r2SCAN+rVV10 predicts that Cs<sub>2</sub>Sn<sub>2</sub>O<sub>3</sub> (#221) (nonmagnetic calculation) has a V/N of 25.6 Å^3/atom. Measurements on Cs2Sn2O3 (Pnma) find a volume of 26.63 Å³/atom (diffraction).
r2SCAN+rVV10 gives Cd<sub>3</sub>I<sub>4</sub>BrCl (#59) a V/N of 33.0 Å^3/atom.
r2SCAN+D4 predicts that AgBiSCl<sub>2</sub> (#63) has a V/N of 23.9 Å^3/atom. Experimentally, it has a volume of 24.02 Å³/atom (diffraction).
r2SCAN+rVV10 predicts that BaCrTe<sub>2</sub> (#63) has a V/N of 36.2 Å^3/atom.
DFT (r2SCAN) predicts that SrPd<sub>3</sub>Zn<sub>2</sub> (#164) has a V/N of 18.9 Å^3/atom.
DFT (r2SCAN) gives rock salt tin monotelluride (nonmagnetic calculation) a V/N of 32.3 Å^3/atom. In the lab, SnTe (Fm-3m) shows a volume of 31.45 Å³/atom (diffraction).
DFT (r2SCAN) gives cadmium germanium nitride (#92) a V/N of 13.5 Å^3/atom.
DFT (r2SCAN) predicts that MgH<sub>3</sub>SCl<sub>3</sub> (#160) has a V/N of 16.4 Å^3/atom.
DFT (r2SCAN) gives α-TiAu a V/N of 16.8 Å^3/atom. Experiment gives TiAu (Pm-3m) a volume of 17.23 Å³/atom (diffraction).
r2SCAN+D4 gives AgLu<sub>2</sub>CuSe<sub>4</sub> (#31) (nonmagnetic calculation) a V/N of 23.1 Å^3/atom.
DFT (r2SCAN) predicts that Li<sub>9</sub>Pb<sub>7</sub> (#123) has a V/N of 21.5 Å^3/atom.
DFT-PBE gives Pd<sub>2</sub>HgZn (#139) a V/N of 16.3 Å^3/atom.
hybrid DFT (HSE06) gives BaAuHSe (#160) a V/N of 32.3 Å^3/atom.
DFT (r2SCAN) predicts that SrAlSi (#194) has a V/N of 25.0 Å^3/atom.
DFT (r2SCAN) predicts that cadmium diarsenide (#98) has a V/N of 25.4 Å^3/atom.
DFT (r2SCAN) predicts that MgTi<sub>2</sub>N<sub>3</sub> (#71) has a V/N of 9.6 Å^3/atom.